## NbSn2 [Fddd], +2.4% uniaxial strain along [001]
PBEsol results
average volume per atom: 22.2 Å3/atom
measured: unstrained NbSn2 (Fddd): volume = 22.19 Å³/atom (diffraction)